Computed values

r²SCAN+rVV10 run on Sb2Sr2CaFe2O8 (I4/mmm) finished: largest atomic spin magnetic moment = 2.772 Bohr magnetons
DFT (PBEsol) run on Fe3Co5 (#38), (001)-plane biaxial strain: -1.2% finished: largest atomic spin magnetic moment = 2.423 Bohr magnetons, total energy per atom referenced to zero strain = 2.292 meV atom⁻¹, direction-averaged in-plane stress σ_ip (positive for tension) = -2.562 GPa
LDA+U run on Ge2VBiS5 (#156), P = 6 GPa finished: largest atomic spin magnetic moment = 2.012 Bohr magnetons
r2SCAN meta-GGA run on K3CrGe2O7 (C2/c) finished: largest atomic spin magnetic moment = 2.830 Bohr magnetons
r²SCAN+rVV10 run on MgCoO2 (#8) finished: largest atomic spin magnetic moment = 2.556 Bohr magnetons
DFT (PBE) run on γ-Ni2SiO4 finished: largest atomic spin magnetic moment = 1.571 Bohr magnetons [measured: Ni2SiO4 (Pnma): ordered moment = 2.03 μB (for Ni, 2 K, neutron powder diffraction)]
PBE+U run on LiPbVF6 (#163) finished: largest atomic spin magnetic moment = 1.890 Bohr magnetons
DFT (PBE) run on Ca5Fe2Cd (#140) finished: largest atomic spin magnetic moment = 2.360 Bohr magnetons